Simulation summary

compound; space group; system; functional; remark; result; lab value
Rh-Cu-Al compound Rh3CuAl2; P4/mmm; -; DFT-PBEsol; -; volume 12.9 Å^3/atom; -
calcium sulfide (CaS2); Cmcm; -; TM; -; conduction-band effective mass 0.38 m0; -
AgNi2Co3; P4/mmm; -; r2SCAN+rVV10; -; volume 11.7 Å^3/atom; -
GaB2NP2; P3m1; in the unit cell of GaB2NAs2; DFT (LDA); -; calculated lowest direct band-gap energy E_dir 0.677 eV; -
LaPtGe3; I4mm; -1.5% uniaxial strain along [001]; DFT (r2SCAN); -; "cell length a 4.559 Å; unit cell dimension c 9.708 Å; calculated density 9.084 g/cm3; ⟨dNN⟩ 2.635 Å; shortest center-to-vertex distance in the Ge coordination polyhedron 2.453 Å; longest Ge–neighbour distance in the first coordination sphere 2.661 Å"; -
Zr-Pt-Pd compound ZrPtPd2; P4/mmm; -; DFT-PBEsol; -; "Voigt–Reuss–Hill shear modulus 97.81 GPa; polycrystalline Young's modulus (Hill) 254.8 GPa; elastic tensor component C11 313.4 GPa; elastic tensor component C12 178.1 GPa; elastic tensor component C13 160.0 GPa; elastic tensor component C33 311.7 GPa"; -
Mg2YSi2; P4/mmm; +1.6% biaxial strain in the (001) plane; DFT (r2SCAN); without LO-TO splitting; top zone-centre optical mode 481 cm⁻¹; -
strontium palladium germanide (SrPdGe3); I4mm; P = 5 GPa; DFT (r2SCAN); -; "cell length a 4.402 Å; unit cell dimension c 10.09 Å; calculated density 6.995 g/cm3; ⟨dNN⟩ 2.626 Å; ⟨dNN⟩ (Pd site, 5-fold coordination) 2.472 Å"; SrPdGe3 (BaNiSn3 type, I4mm) at ambient pressure: a = 4.468, c = 10.286 Å (powder, X-ray Rietveld refinement)
C54 TiSi2; -; ε_biax = -3.6% in the (001) plane; DFT-PBEsol; -; "average DOS within approximately ±0.2 eV of the Fermi level 0.364 states/eV per atom; strain-induced change in total energy 44.55 meV per atom; ⟨σ∥⟩ (tension positive) -15.77 GPa"; -
K3Na6As2P; Immm; -; DFT-PBEsol; without LO-TO splitting; top zone-centre optical mode 205 cm⁻¹; -
Cr-Cu compound CrCu8; I4/mmm; -; AM05; -; net magnetization 0.45 Bohr magnetons per atom; -
Zr2SnS5Se; P3m1; P = 2 GPa; PET-OMAD-S+D3(BJ) (machine-learned potential); without LO-TO splitting; top zone-centre optical mode 362 cm⁻¹; -
zinc platinum oxide (ZnPtO3); R3c; -; DFT-PBEsol; -; bulk modulus 213 GPa; -
BaScF5; P4/mmm; -; B1WC; -; calculated lowest direct band-gap energy E_dir 7.199 eV; -
1T-NbSe2; -; under +5.4% shear between [11-20] and [0001]; GFN1-xTB (tight binding); -; lowest optical phonon frequency at Γ (imaginary shown as negative) 105.6 cm⁻¹; -
ordered Mg0.5Zn0.5S0.25Te0.75; Pmm2; +1% [100] uniaxial strain; PBEsol+U; -; volume 27.6 Å^3/atom; -
ordered CdSe0.25S0.5Te0.25; Cm; -; PET-OMat-S (machine-learned potential); -; volume 29.5 Å^3/atom; -
BiAsSe3; R3m; at 1 GPa; r2SCAN+rVV10; -; calculated lowest direct band-gap energy E_dir 0.467 eV; -
Ru-Cu-Al compound Ru4CuAl5; P4/mmm; -; TPSS; doubtful: it includes the strain energy of another functional's geometry; enthalpy of formation -0.60 eV/atom; -
ThSiO4; I41/amd; -; DFT (r2SCAN); -; "cell length a 7.148 Å; unit cell dimension c 6.335 Å; calculated density 6.652 g/cm3; ⟨dNN⟩ 1.761 Å; mean Th–neighbor distance (8 nearest neighbors) 2.421 Å"; a = 7.132, c = 6.322 Å (thorite), density 6.7 g/cm³ (tetragonal, 298 K)
ordered SrMg0.5Zn0.5; Cmmm; -; DFT-PBEsol; -; volume 31.4 Å^3/atom; -
ordered Sn0.125Ge0.125Si0.75; P-42m; -; PET-OMAD-S (machine-learned potential); without LO-TO splitting; top zone-centre optical mode 466 cm⁻¹; -
Hg2Zn3S2Te3; R3m; -; SG4; -; lowest optical phonon frequency at Γ (imaginary shown as negative) 17.95 cm⁻¹; -
Al4CO4; Cmc21; +2.25% [001] uniaxial strain; DFT (r2SCAN); -; volume 12.5 Å^3/atom; unstrained Al4CO4 (Cmc21): volume 12.46 Å³/atom (diffraction)
Mg2Mn5STe6; R3m; in the unit cell of Mg2Zn5STe6; DFT (r2SCAN); -; net magnetization 1.79 Bohr magnetons per atom; -
Co2NiSi3P6; C2; +2.4% biaxial strain in the (010) plane; DFT (r2SCAN); -; "longest Ni–neighbour distance in the first coordination sphere 2.206 Å; out-of-plane strain ε⊥ for the (010) orientation -2.948 %"; -
Hf-Fe compound HfFe5; F-43m; +1.2% [110] uniaxial strain; PET-OMat-S (machine-learned potential); -; volume 13.0 Å^3/atom; -
CuHg2GaTeSe2S; P1; -; DFT-PBEsol; -; enthalpy of formation -0.29 eV/atom; -
In5N3As2; R-3m; -; rMS-RPBEl; doubtful: it includes the strain energy of another functional's geometry; enthalpy of formation 0.41 eV/atom; -
NaYRuH6; F-43m; -0.8% biaxial strain in the (111) plane; vdW-DF3-opt2; -; volume 9.3 Å^3/atom; -
Ir-Ga-Al compound Ir3Ga2Al; P4/mmm; -; DFT-PBEsol; -; enthalpy of formation -0.57 eV/atom; -
Ni-Au-Zn compound NiAu2Zn3; P4/mmm; -; DFT-PBEsol; -; average DOS within approximately ±0.2 eV of the Fermi level 0.343 states/eV per atom; -